DFT results

Compound, Symmetry, Functional, Formation energy from the elements [eV per atom], experiment
FeGe(OH)6, P1, rVV10, -1.20, -
SrAl2O4, P21, revPBE, -2.90, "formation enthalpy = -2338.9 kJ/mol, or -3.463 eV/atom (298 K)"
zinc-blende BP, -, PBE, -0.43, "formation enthalpy = -115 kJ/mol (give or take 0.024, from β-rhombohedral boron and white phosphorus, at 298 K, by fluorine combustion calorimetry)"
CaB3O3(OH)5·4H2O, P21/c, r2SCAN0, -1.67, -